Simulation summary

Q: What does HSE06@PBE give for monoclinic ordered GeS0.5Se0.25Te0.25 in Pm, no. 6 (under biaxial strain of +1% in the (001) plane)?
A: The computed Eg is 0.62 eV.

Q: What does r2SCAN give for tetragonal AlVAs2Br2 in I-4m2, no. 119 (biaxially strained by +3% in the (001) plane, cell otherwise fixed) (remark: doubtful)?
A: The density of states N(E) averaged over approximately EF ± 0.2 eV is 1.117 states/eV per atom.

Q: What does PBE give for HgSe in F-43m (on the lattice of HgS)?
A: The Hill shear modulus is 7.60 GPa, the VRH-averaged elastic modulus E is 22.10 GPa, the C11 is 82.94 GPa, the C12 is 76.54 GPa, the C44 is 13.40 GPa and the isotropic Poisson ratio (VRH) is 0.453.
Experiment gives unstrained HgSe (F-43m) a shear modulus of 14.8 GPa (isotropic average of measured elastic constants), a C11 of 59.5 GPa (single crystal, 298 K), a C12 of 46.4 GPa (ultrasonic), a C44 of 22 GPa (at 300 K, by pulse-echo sound-velocity measurements) and a Poisson's ratio of 0.361 (isotropic average of measured elastic constants).

Task: estimate the PET-OMat-S+D3(BJ) (machine-learned potential) result for CdCl2-type cadmium dibromide in R-3m, no. 166.
Answer: volume 29.2 Å^3/atom

Task: estimate the SevenNet-l3i5 (machine-learned potential) result for trigonal ordered Hg0.5Zn0.5Se in P3m1, no. 156 (ε_[0001] = -1%, uniaxial).
Answer: lowest q = 0 optical phonon frequency ν_opt (minus sign if imaginary) 33.34 cm-1

Task: estimate the PBE result for rhombohedral Ag2MnV3O8 in R3m, no. 160 (remark: not the ground state).
Answer: net magnetic moment μ 0.57 μB per atom

Q: What does PBE+D3(BJ)+U give for orthorhombic zinc silicon nitride in Pna21, no. 33?
A: The orientationally averaged effective hole mass (harmonic average) is 1.236 mₑ.

Task: estimate the PET-OMAD-S (machine-learned potential) result for tetragonal ordered Cs0.6Rb0.4Br0.4I0.6 in I4/mmm, no. 139 (remark: without LO-TO splitting).
Answer: highest phonon wavenumber at q = 0 (without LO–TO splitting) 86 cm-1

Q: What does HSE06 give for monoclinic Ga2Al2SnO8 in C2/m, no. 12 (under biaxial strain of +2% in the (100) plane)?
A: The computed Eg is 4.54 eV.

Q: What does PBEsol give for monoclinic ZrHfSiO6 in P2, no. 3 (remark: doubtful)?
A: The orientationally averaged effective hole mass (harmonic average) is 2.509 mₑ.

Task: estimate the PBEsol result for CuPt-type In0.5Al0.5P.
Answer: orientationally averaged effective hole mass (harmonic average) 0.247 mₑ

Task: estimate the r2SCAN result for hexagonal TaAl5 in P6322, no. 182.
Answer: ΔHf -0.19 eV per atom

Task: estimate the PBE+D3(BJ) result for rhombohedral GaSb3STe5 in R3m, no. 160.
Answer: volumetric mass density 6.401 g/cm3, average distance from each atom to its closest neighbor 2.902 Å, unit-cell parameter a 4.139 Å, c-axis length 57.98 Å and mean Ga-site bond distance (CN = 6) 2.889 Å

Q: What does PBE give for InAlZnO4 in R3m (+2% biaxial strain in the (0001) plane)?
A: The average electron effective mass is 0.24 mₑ.

Task: estimate the r2SCAN result for HfSnS4 in I41/a (remark: doubtful: it includes the strain energy of another functional's geometry).
Answer: structural energy difference relative to the R-3m form -249.3 meV atom⁻¹

Q: What does SevenNet-0 (machine-learned potential) give for rhombohedral InGaScAlS6 in R3, no. 146?
A: The Hill shear modulus is 24.88 GPa, the VRH-averaged elastic modulus E is 67.36 GPa, the C11 is 119.8 GPa, the C12 is 69.50 GPa, the C13 is 51.23 GPa and the C33 is 111.6 GPa.